Simulation summary

iron(III) selenite (Fe2(SeO3)3) (space group P63/m) / B3LYP / calculated least direct gap: 3.68 eV
lithium trivanadate (LiV3O8) (space group P21/m) / r2SCANh / calculated least direct gap: 3.09 eV
dithulium trisulfide (Tm2S3) (space group Ia-3) / revTPSS (remark: 4f levels left out) / calculated least direct gap: 2.28 eV
sulvanite-type copper niobium selenide, on the r2SCAN structure / DD-RSH-CAM with spin-orbit coupling / calculated least direct gap: 3.14 eV [experimental value: smallest direct gap 2.45 eV (powder, optical absorption)]
foordite tin niobate / hybrid DFT (HSE06) / calculated least direct gap: 2.78 eV
corundum-type Mg4Nb2O9 / HSE06+D3 / calculated least direct gap: 5.41 eV
NbSbO4 (space group Pna21) / r2SCAN+rVV10 / calculated least direct gap: 2.99 eV [experimental value: band gap 3.1 eV (powder, diffuse reflectance)]
KZn4(BO3)3 (space group P2/c) / r2SCANh / calculated least direct gap: 4.41 eV
copper iron diselenide (CuFeSe2) (space group P-42m), on the r2SCAN structure / B3LYP / calculated least direct gap: 1.89 eV
Ba2InSbSe5 (space group Cmc21), on the r2SCAN+rVV10 structure / r2SCANh / calculated least direct gap: 2.12 eV
rhombohedral CsGeBr3 (space group R3m) / PBE0 / calculated least direct gap: 2.87 eV
cubic double perovskite Ba2YbTaO6 / r2SCAN+rVV10 / calculated least direct gap: 1.07 eV
KAg2PS4 (space group I-42m), on the r2SCAN structure / r2SCAN0 / calculated least direct gap: 3.68 eV
KNb3O8 (space group Cmcm) / hybrid DFT (HSE06) / calculated least direct gap: 4.36 eV
zinc blende beryllium telluride / revPBE / calculated least direct gap: 3.61 eV [experimental value: smallest direct gap 4.2 eV]
RbClO3 (space group R3m) / HSE06+D3 / calculated least direct gap: 7.01 eV
β-ruthenium tetraphosphide, on the r2SCAN structure / QSGW / calculated least direct gap: 2.01 eV [experimental value: band gap 0.64 eV (h, triclinic, powder, 400 to 550 K, thermal gap, twice the resistivity activation energy, resistivity vs temperature)]
delta-dierbium trisulfide (space group P21/m), on the r2SCAN structure / B3LYP (remark: 4f levels left out) / calculated least direct gap: 2.77 eV [experimental value: band gap 2.58 eV (monoclinic, single crystal)]
K2EuGeSe5 (space group P21/c) / HSEsol / calculated least direct gap: 1.75 eV [experimental value: band gap 1.84 eV (monoclinic)]
olivine Tm2ZnS4, on the r2SCAN structure / PBEsol-1/2 (remark: 4f levels left out) / calculated least direct gap: 3.80 eV [experimental value: band gap 3.6 eV (olivine type)]
lanthanum copper oxytelluride (LaCuOTe) (space group P4/nmm), on the r2SCAN structure / CAM-B3LYP / calculated least direct gap: 4.88 eV [experimental value: band gap 2.31 eV (298 K, bulk sample)]
Pb4(BO3)2(SO4) (space group P21/c) / HSE06, corrected for spin-orbit coupling / calculated least direct gap: 4.09 eV [experimental value: band gap 4.03 eV (monoclinic)]
thorium oxide telluride (ThOTe) (space group P4/nmm), on the r2SCAN structure / DD-RSH-CAM with spin-orbit coupling (remark: it relaxed far from the starting structure) / calculated least direct gap: 1.22 eV [experimental value: optical gap 1.45 eV (at an unstated temperature, by optical absorption, on a single crystal)]
cesium mercury tin sulfide Cs2HgSn3S8 (space group P212121) / revPBE (remark: it relaxed far from the starting structure) / calculated least direct gap: 1.95 eV [experimental value: band gap 2.72 eV (orthorhombic)]